## Y2TiPd6 (space group P6/mmm)
HISS results
spin polarisation near the Fermi level: 9.98 %

## CmCl₃ (space group P6₃/m, no. 176), +2.4% shear strain between [11-20] and [1-100]
r2SCAN results
maximum site-projected spin moment: 6.775 μ_B
strain energy per atom: 0.762 meV atom⁻¹
τ: 0.405 GPa

## C₆H₁₃ClN₂ (space group Cmc2₁, no. 36), at 1 GPa
r2SCAN+D4 results
remark: doubtful
hole conductivity effective mass (directional harmonic mean): 6.296 m_e

## Cu2CdGeTe4 (space group I-42m), -1% uniaxial strain along [001]
PET-OMat-S (machine-learned potential) results
strain energy per atom: 0.266 meV atom⁻¹
σ_uniaxial (tensile > 0): -0.294 GPa

## Mo2FeB2 (space group P4/mbm)
mBEEF results
DOS near EF (about ±0.2 eV): 0.449 states/eV per atom
spin polarisation near the Fermi level: 5.48 %
maximum site-projected spin moment: 2.061 μ_B

## CrFe₃ (space group P4/mmm, no. 123)
WC results
DOS near EF (about ±0.2 eV): 1.041 states/eV per atom
average Fermi velocity: 2.139 10⁵ m/s
spin polarisation near the Fermi level: 35.82 %
maximum site-projected spin moment: 2.433 μ_B
relative energy E_rel (reference: R3̄m structure): -1.59 meV atom⁻¹

## C₇H₁₂Cl₆N₆O₆ (space group C2, no. 5), at 1 GPa
rVV10 results
remark: without LO-TO splitting
maximum zone-center phonon frequency (no LO-TO splitting): 3588 cm^-1

## C₂H₆Mg (space group P2₁/c, no. 14)
HSE06+D3 results
atomic volume: 8.3 A^3/atom

## Sc₄PbAsTe₂ (space group P2/m, no. 10)
HSE06 results
DOS near EF (about ±0.2 eV): 0.311 states/eV per atom
VRH shear modulus G: 43.80 GPa
VRH Young's modulus: 109.0 GPa
Poisson's ratio (Hill): 0.244
vL (polycrystal): 4.603 km s⁻¹
transverse sound velocity vt of the polycrystalline aggregate: 2.677 km s⁻¹

## Cu₂CrSiSe₄ (space group Pmn2₁, no. 31), +2.4% biaxial strain in the (100) plane
r2SCAN results
longest center-to-vertex distance in the Si coordination polyhedron: 2.327 Å
strain perpendicular to the (100) plane: -2.789 %

## MgCd₂Hg₂S₅ (space group R3m, no. 160), at 4 GPa
PET-OMat-S (machine-learned potential) results
atomic volume: 24.2 A^3/atom

## Ba₂ScBiPb₂O₉ (space group Cmmm, no. 65)
mTASK results
strong optical absorption onset E_onset at 10 μm⁻¹: 2.993 eV
reflectance (589 nm): 18.39 %
refractive index at 589 nm: 2.501
imaginary part of the refractive index at 589 nm: 0.032
refractive index at 193 nm: 1.799
imaginary part of the refractive index at 193 nm: 1.126

## Ga₇P₅Sb₂ (space group R3m, no. 160)
SevenNet-l3i5 (machine-learned potential) results
remark: without LO-TO splitting
maximum zone-center phonon frequency (no LO-TO splitting): 338 cm^-1

## ReAu₃Cu (space group C2/c, no. 15), -3% biaxial strain in the (100) plane, other dimensions held
HSE12s results
computed E_gap: 0.00 eV

## MgZr4In5 (space group P4/mmm)
PBEsol results
remark: without LO-TO splitting
maximum zone-center phonon frequency (no LO-TO splitting): 200 cm^-1

## NaLiZrF₆ (space group P312, no. 149)
HSE06 results
computed minimum direct band gap: 9.188 eV

## RuCu3Al6 (space group P3m1)
PBEsol results
DOS near EF (about ±0.2 eV): 0.205 states/eV per atom
VRH shear modulus G: 80.03 GPa
VRH Young's modulus: 197.6 GPa
second-order elastic constant C11: 229.0 GPa
second-order elastic constant C12: 83.84 GPa
second-order elastic constant C13: 50.58 GPa

## BaCr₂O₅ (space group Pmmn, no. 59)
r2SCAN+rVV10 results
magnetic moment: 0.00 μ_B/atom

## NbO₂ (space group Fmm2, no. 42)
rVV10 results
DOS near EF (about ±0.2 eV): 0.552 states/eV per atom
average Fermi velocity: 2.512 10⁵ m/s

## Cs₃O₄F (space group I4/mmm, no. 139)
WC results
remark: doubtful: it includes the strain energy of another functional's geometry
E_form: -1.45 eV atom⁻¹

## SrOs₂O₆ (space group P6₃/mcm, no. 193)
SCAN results
E_form: -1.55 eV atom⁻¹

## GaAl4N2P3 (space group R3m), +0.8% biaxial strain in the (10-10) plane
r2SCAN results
strain energy per atom: 1.386 meV atom⁻¹
mean in-plane normal stress in the tension-positive convention: 1.761 GPa

## LaCuSO (space group R3m, no. 160)
MACE-MPA-0 (machine-learned potential) results
atomic volume: 22.9 A^3/atom
expt.: LaCuSO (P4/nmm): volume = 17.00 Å³/atom (diffraction)

## Nb3CoNi2Si3 (space group P3m1)
MACE-MPA-0 (machine-learned potential) results
atomic volume: 15.1 A^3/atom